crystal	symmetry	theory	theoretical electronic band gap [eV]	measured
LaMgAgSn2	I-4m2	r2SCAN	0.00	-
zinc gallium telluride (ZnGa$_2$Te$_4$)	P-42m, tetragonal	r²SCAN+rVV10	1.01	ZnGa2Te4 (defect chalcopyrite (uncertain)): band gap 1.35 eV (298 K)
Ca2PdAu6	P-3m1	HSE06	0.00	-
C$_8$H$_6$BrIN$_2$O$_3$	P-1, triclinic	HSE06	2.82	-
ordered Cs$_{0.8}$K$_{0.2}$F	I4/m, tetragonal	HSE06	7.32	-
BaGeO3	P-1	r2SCAN	4.15	-
Sr8IrGa2	C2/m	r2SCAN	0.00	-
Y$_2$Pd$_2$In	P4/mbm, tetragonal	r2SCAN	0.00	-
KGdCu$_2$F$_8$	I422, tetragonal	r2SCAN	2.44	-
SrNpO$_3$	Imma, orthorhombic	HSE06	3.45	-
C$_{16}$H$_{14}$O$_6$Zn	P2$_1$, monoclinic	HSE06	3.50	-
Ba3Ag11	Immm	r2SCAN	0.00	-
Rb$_2$NpPuBr$_8$	P-1, triclinic	HSE06	2.65	-
Cu$_2$NiO$_4$	C2/m, monoclinic	HSE06	1.59	-
Ca$_5$Sn	Cmmm, orthorhombic	r2SCAN	0.00	-
Tl2MnCrBr6	I4/m	r²SCAN+U+rVV10	1.33	-
Mg$_2$Al$_2$Se$_3$S$_2$	P-3m1, trigonal	HSE06	2.39	-
Li$_3$PdPu$_2$Se$_6$	C2/m, monoclinic	r2SCAN	0.00	-
vanadium(III) chloride (VCl$_3$)	P-1, triclinic	HSE06	2.85	VCl3 (R-3): band gap 2.08 eV (film, 1 layer, 4.3 K, scanning tunnelling spectroscopy)
InTe$_2$	C2/m, monoclinic	HSE06	0.09	-
Sr2HgSbAs	Cmc21	HSE06	0.46	-
Mg$_3$ZrTi$_2$N$_6$	C2/m, monoclinic	HSE06	1.51	-
Zr3Rh5	Cmmm	r2SCAN	0.00	-
gamma-ammonium fluorosilicate	-	HSE06	9.42	-
Li4CoHfO6	C2	HSE06	3.13	-
Li$_2$Pd(OH)$_6$	P-3, trigonal	r²SCAN+rVV10	2.43	-
C4H8F2O6Pb2S2	C2/c	HSE06	5.91	-
KCrCl$_2$F	P4/mmm, tetragonal	HSE06	1.43	-
La$_2$Cu$_2$Au$_3$	Cmcm, orthorhombic	r2SCAN	0.00	-
CoNi$_3$Rh$_3$	P6$_3$/m, hexagonal	HSE06	0.00	-
Tl$_3$LaPu$_2$S$_6$	C2/m, monoclinic	r²SCAN+rVV10	0.93	-
TiTa$_{14}$Nb	Cmmm, orthorhombic	r2SCAN	0.00	-